Simulation summary

## Cr4BiSe8 (R-3m), neutral B interstitial, 26-atom cell, from the pure elements
DFT (PBEsol) results
defect formation energy: 1.38 eV

## Cd2Zn4S3Se3 (Pm), neutral Vac_Cd defect (site 2 of 2), 24-atom cell, from the pure elements
DFT (PBEsol) results
defect formation energy: 3.16 eV

## YScInN3 (P4/nmm), (100) surface, 9.9 Å film
hybrid DFT (HSE06) results
calculated band-gap energy: 1.34 eV

## SrMg2Rh2 (P4/mbm), neutral Vac_Sr defect, 30-atom cell, from the pure elements
LAK results
remark: doubtful: it includes the strain energy of another functional's geometry
defect formation energy: 0.55 eV

## C2BiO3 (C2/m), neutral Vac_C defect, 36-atom cell, from the pure elements
HSE06+D3(BJ) results
remark: doubtful: it includes the strain energy of another functional's geometry
defect formation energy: 0.63 eV

## K2RuF2Cl4 (C2/m), Cs substituting for K, 1 in 8
HSE12 results
calculated ε(lowest unoccupied) − ε(highest occupied): 2.861 eV
M_tot per cell: 8 μ_B
largest atomic spin magnetic moment: 1.374 μ_B

## YSc2In3N6 (P4mm), neutral In_Y defect, 48-atom cell, from the pure elements
PET-OMat-S (machine-learned potential) results
defect formation energy: 3.90 eV

## Y2Pd5SiGe (P4mm)
MACE-MPA-0 (machine-learned potential) results
V/N: 17.7 Å³/atom

## HgZn3Te4 (Pmn21), Ga_Hg defect, 1 in 4
DFT-LDA results
calculated maximum gap around the Fermi energy: 0.363 eV
calculated ε(lowest unoccupied) − ε(highest occupied): 0.000 eV

## BeAl2Te4 (I-4)
DFT (r2SCAN) results
a: 5.883 Å
lattice constant c: 11.81 Å

## CaCu3Ge4O12 (Im-3)
DFT (PBEsol) results
Hill shear modulus: 126.1 GPa
Young's modulus E in the Hill approximation: 317.1 GPa
elastic constant C11: 397.4 GPa
elastic constant C12: 127.7 GPa
elastic constant C44: 120.7 GPa
largest atomic spin magnetic moment: 0.613 μ_B
experiment: ordered moment 1.1 μB (polycrystal, for Cu, 5 K, SQUID saturation magnetization per Cu)

## YZnGa3 (I4mm)
PET-OMAD-S (machine-learned potential) results
remark: without LO-TO splitting
ω_max(Γ): 267 1/cm

## LaZn2GaGe (010) surface (Imm2), 8.6 Å film
DFT-LDA results
remark: doubtful: it includes the strain energy of another functional's geometry
surface energy σ: 1.11 J m-2

## Ba2SrCaTe4 (P2/m)
TM results
hole conductivity effective mass (directional harmonic mean): 0.404 m0

## Cu2CdSiS3Se (Cm)
PET-OMat-S (machine-learned potential) results
remark: without LO-TO splitting
ω_max(Γ): 474 1/cm

## OsAl (110) surface (Pm-3m), 10.6 Å film
optB88-vdW results
E_vac − EF: 5.14 eV

## orthorhombic ruthenium diboride, Ga_B defect, 25% Ga
revTPSS results
D(E) averaged from about 0.4 eV below to about 0.4 eV above EF: 0.296 states/eV per atom

## LaIrO4 (P21/c), (001) surface, 3.7 Å film
hybrid DFT (HSE06) results
remark: doubtful: this k-mesh is coarse for a metal
E_vac − E_CBM: 3.58 eV

## MgSc5Pt4 (P4/mmm), (110) surface, 9.4 Å film
HSE12s results
E_vac − EF: 3.67 eV

## Ba2Au (P-3m1), Ni substituting for Au, 1 in 9
DFT (r2SCAN) results
D(E) averaged from about 0.4 eV below to about 0.4 eV above EF: 0.799 states/eV per atom

## SnPt2O6 (C2/m), sheet, 2 layers
HISS+SOC results
calculated lowest direct bandgap: 4.634 eV
hole conductivity effective mass (directional harmonic mean): 2.360 m0

## RaCd2As2 (P-3m1), Si_As defect, 16.7% Si
mBJ results
remark: doubtful
M_tot per cell: 0.168 μ_B
largest atomic spin magnetic moment: 0.032 μ_B

## SrNi2Ge2 (101) surface (I4/mmm), 15.3 Å film
HISS results
calculated band-gap energy: 0.00 eV
experiment: bulk SrNi2Ge2 (ThCr2Si2 type, I4/mmm): band gap 0 eV (a metal, no gap)

## CsHgBiF6 (P312), neutral F vacancy, 27-atom cell
DFT (r2SCAN) results
remark: doubtful: the result may have an error that comes from the set-up or the analysis
largest atomic spin magnetic moment: 0.211 μ_B